Compound  Space group  measured  Method  Volume [Å^3/atom]
AlFe2Mn2  I4/mmm, No. 139  -  r2SCAN  13
Pt3Rb2S4  Fddd, No. 70  Pt3Rb2S4 (Fmmm): volume 25.59 Å³/atom (diffraction)  r2SCAN  25
NaCl-type mercury telluride  -  HgTe (F-43m): volume 33.85 Å³/atom (diffraction)  r2SCAN  28
Hg2GeO4  Fddd, No. 70  volume 14.35 Å³/atom (diffraction)  PBE  16
FeO(OH)  Pca21  FeO(OH) (Cmc21): volume 9.32 Å³/atom (diffraction)  r²SCAN+U  8
In2ZnAg2S5  Cm, No. 8  -  r2SCAN  23
SnMnYO  P2_1/m, No. 11  -  r2SCAN  20
LaGa2Ge2  P63/mmc  -  PBE  24
Cu2LaO4  C2/c, No. 15  -  PBE  12
Sr2SbI  P6_3/mmc, No. 194  -  r2SCAN  41
LaTlF6  P1, No. 1  -  r2SCAN  13
CuC2NH2I  P-1, No. 2  -  r²SCAN+rVV10  15
silver bismuth sulfide (AgBiS2)  C2, No. 5  AgBiS2 (P-3m1): volume 22.79 Å³/atom (diffraction)  r²SCAN+D4  23
GdCrS3  Pnma  -  PBE  19
ZrGd3As4  Pm-3m, No. 221  -  r2SCAN  24
V2YCaO6  P2_1, No. 4  -  r²SCAN+U  11